Computed values

r2SCAN (on a learned potential's structures, which DFT didn't relax again where its forces were small, with any size correction from that potential's own relaxations) gives orthorhombic silicon carbide (SiC) in Pbca (ion: Cu, by: interstitial, directions: 1) a lowest energy barrier for long-range migration of interstitial Cu of 1.41 eV.
r2SCAN+rVV10 predicts that the (101) surface of monoclinic Li₂MgSnSe₄ in P2₁ has an E_vac − E_VBM of 5.93 eV.
DFT (r2SCAN) gives the (100) surface of cubic perovskite barium zirconate an adsorption energy of the undissociated H₂ molecule with the r²SCAN meta-GGA of -0.11 eV.
RPBE gives orthorhombic Ti₂TaC₃ in Immm (slab: large) a RPBE adsorption energy of H of -0.08 eV.
DFT (r2SCAN) gives Mg2GeSeBr2Cl2 in P3m1 a shear modulus G of 9 GPa and a Young modulus of 23 GPa.
hybrid DFT (HSE06) gives triclinic AgAlSi₃O₈ in P1̄ a computed minimum direct band gap of 5.04 eV, a computed E_gap with SO coupling of 4.86 eV, a crystal density of 3.33 g cm⁻³ and a formation energy ΔEcp relative to the most competing phases of 0 meV per atom.
r2SCAN, against HSE06's band edges gives Ga on Ge's site in BeGeN2 in I-42d an ionisation energy of the Ga acceptor (EA − E_VBM) of 0.51 eV and a deepest defect transition level, from the nearer of the VBM and CBM of 0.51 eV.
DFT (r2SCAN) gives the (0001) surface of rhombohedral PbCd₃Ti₄O₁₂ in R3̄ an E_vac − E_VBM of 5.39 eV.
derived from HSE06, and from the study of a defect (r2SCAN, against HSE06's band edges) predicts that a Be dopant on a B site (Be_B) in monoclinic Na₂B₇C₂N₄H₃ in Pm has an energy distance of the dopant acceptor level from the valence or conduction band edge, whichever is closer of 0.72 eV.
DFT (r2SCAN) predicts that tetragonal praseodymium tetraboride (PrB₄) in P4/mbm (remark: 4f moments left out) has a magnetic moment per atom of 0.00 μB per atom. In the lab, PrB4 (P4/mbm) shows a saturation moment per atom of 0.42 μB (magnetization).
DFT (r2SCAN) predicts that orthorhombic Cs₂NdScTe₄ in Pmma (remark: 4f moments left out) has a magnetic moment per atom of 0.00 μB per atom.
DFT (r2SCAN) predicts that Ba20Bi3Sc8O28 in Pmmm has a surface energy γ of the lowest-energy face in its most stable termination of 0.49 J/m^2.
DFT (r2SCAN) predicts that hexagonal Ta₉In₃N₄ in P6₃/mcm has a formation energy ΔEcp relative to the most competing phases of 41 meV per atom.
r2SCAN+U gives tetragonal Zn₂GaMo₃O₈ in P4₃2₁2 a shear modulus G of 55 GPa and a Young modulus of 148 GPa.
DFT (r2SCAN) gives the (010) surface of monoclinic LiZn₅Ti₁₂O₃₀ in Cm an E_vac − E_VBM of 6.93 eV.
hybrid DFT (HSE06) gives monoclinic Cu₂CdGeTeS₃ in Cm a computed minimum direct band gap of 1.24 eV and a computed E_gap with SO coupling of 1.19 eV.